Calculated properties

Calculations on O3 Sc1 Y1 [R3̄c, No. 167] with r2SCAN meta-GGA yield a calculated energy band gap of 4.01 eV. Experimentally, O3 Sc1 Y1 (amorphous) has a band gap of 6.0 eV (film). Calculations on GaAl3N4 [P3m1] with DFT-LDA yield a calculated energy band gap of 3.20 eV. In the lab, Al0.75Ga0.25N (alloy, wurtzite, P63mc) shows a band gap of 5.25 eV (film, 300 K, deep-UV photoluminescence). With AM05, we obtain for In1 Ni3 Pd3 Sn1 [Pmm2, No. 25] a calculated energy band gap of 0.00 eV. Calculations on Al2 O3 [Pna2₁, No. 33] ((010) in-plane biaxial strain of +1.2%) with DFT (PBE) yield a calculated energy band gap of 4.66 eV. In experiments on unstrained Al2 O3 (sapphire, R-3c), the band gap is 8.86 eV (perpendicular orientation).